{"formula": "PtNi7Ge7Si", "sg": "#8", "case": "under biaxial strain of +1.6% in the (001) plane, other dimensions fixed", "xc": "r²SCAN", "computed VBM–CBM gap [eV]": 0.00}
{"formula": "2H-WSe2", "sg": "P63/mmc", "xc": "GW (G0W0@PBE)", "remark": "doubtful", "computed VBM–CBM gap [eV]": 1.47, "lab value": "band gap = 1.23 eV"}
{"formula": "InBaF3", "sg": "#221", "case": "cell parameters taken from LiBaF3", "xc": "rev-vdW-DF2", "computed VBM–CBM gap [eV]": 0.00}
{"formula": "WMoBi2Br2", "sg": "P-6m2", "xc": "vdW-DF-cx", "computed VBM–CBM gap [eV]": 0.00}
{"formula": "Li2GeMoO6", "sg": "R-3", "xc": "GW (G0W0@PBE)", "computed VBM–CBM gap [eV]": 3.61}
{"formula": "wurtzite AlN", "sg": "P63mc", "case": "+1.6% uniaxial strain along [11-20]", "xc": "GGA-PBE", "computed VBM–CBM gap [eV]": 4.05, "lab value": "unstrained AlN (adamantine, P63mc): band gap = 6.2 eV (300 K)"}
{"formula": "Hg6SSe5", "sg": "#146", "xc": "BLYP", "computed VBM–CBM gap [eV]": 0.00}
{"formula": "LiAg3", "sg": "#194", "case": "under biaxial strain of +2% in the (0001) plane", "xc": "GGA-PBEsol", "computed VBM–CBM gap [eV]": 0.00}